Computed values

- SnTiZnMgO6 in R3, #146: HSE06 hybrid DFT computed band gap 4.6 eV
- ScZn2 in P6/mmm: r2SCAN meta-GGA lattice parameter a 4.307 Å, lattice parameter c 3.193 Å, calculated density 5.688 g/cm³, mean nearest-neighbour (NN) spacing 2.643 Å, smallest first-neighbour distance of zinc 2.487 Å, maximum first-shell Zn–neighbour separation r_max 2.487 Å
- TaSe2H in R3m, #160, on the lattice of TaS2H: GW (G0W0 from HSE06) computed band gap 2.2 eV
- Mg2SeTe in R-3m: DFT (PBEsol) C13 33.24 GPa, C33 104.4 GPa, C44 38.74 GPa, Poisson's ratio (Voigt–Reuss–Hill average) 0.231, longitudinal acoustic velocity (polycrystalline average) 4.812 km/s, polycrystalline transverse sound velocity 2.847 km/s
- α-oxygen (O), at 1.5 GPa: rev-vdW-DF2 (remark: without LO-TO splitting) highest optical phonon frequency at Γ 1556 cm^-1
- GaIrTiBa in F-43m, #216: TM heat of formation 0.1 eV atom⁻¹
- Mo2WS2Se4 in Cm, #8, +1.2% uniaxial strain along [010]: rVV10 V/N 21 Å3/atom
- CsRb2Na3As2 in R-3m: SevenNet-l3i5 (machine-learned potential) C44 6.81 GPa, highest zone-center phonon frequency of the computed cell 245.8 cm^-1, Poisson's ratio (Voigt–Reuss–Hill average) 0.324, longitudinal acoustic velocity (polycrystalline average) 2.694 km/s, polycrystalline transverse sound velocity 1.374 km/s, ΘD (elastic) 134.5 K
- Cs2NaRhCl6 in Fm-3m: PET-MAD-S 1.6 (machine-learned potential) lowest ω_opt(Γ) (< 0 if imaginary) 58.47 cm^-1
- Ta2AgAl in I4/mmm: DFT-LDA near-Fermi-level density of states (DOS, window half-width ≈ 0.2 eV) 0.645 states/eV per atom
- ScPS in P4/nmm, #129: PET-OMat-S (machine-learned potential) lowest ω_opt(Γ) (< 0 if imaginary) -178.4 cm^-1
- InCuNi2 in P4/mmm, #123: DFT (PBEsol) V/N 13 Å3/atom
- HfTaAl4 in F-43m: DFT (PBEsol) B0 140 GPa
- Ir4CaSrGe4 in Cmmm, #65, +1.5% biaxial strain in the (001) plane: HISS (remark: without LO-TO splitting) highest optical phonon frequency at Γ 258 cm^-1
- AuCsSe in Cmcm, #63: DFT-LDA V/N 33 Å3/atom; vs measured: volume 35.34 Å³/atom (diffraction)
- SnNaBr3 in Cmc21, #36, +0.5% biaxial strain in the (010) plane: r²SCAN+rVV10 (remark: without LO-TO splitting) highest optical phonon frequency at Γ 190 cm^-1
- HgZnBe2Se4 in I-4, #82: PET-OMat-S (machine-learned potential) Hill shear modulus 31.14 GPa, VRH Young's modulus 79.60 GPa, C11 91.79 GPa, C12 47.18 GPa, C13 45.41 GPa, C33 80.22 GPa
- SiTeS in I212121: DFT (PBEsol) V/N 27 Å3/atom
- Ni5Si in Cmmm, #65: MS-PBEl heat of formation -0.3 eV atom⁻¹
- Sn3Pb3S4Se2 in P3m1, #156, +2% uniaxial strain along [0001]: r2SCAN meta-GGA V/N 27 Å3/atom
- Ga2InNAs2 in Imm2, #44: PET-OMAD-S (machine-learned potential) B0 81 GPa
- GaAg2ScS4 in I-4, #82: MACE-MPA-0 (machine-learned potential) heat of formation -0.8 eV atom⁻¹
- PbAuNaTe2 in P2/c, #13: PET-MAD-S 1.6 (machine-learned potential) V/N 32 Å3/atom
- Lu2Ac2Te5S in Cm, #8: HSE06 hybrid DFT V/N 33 Å3/atom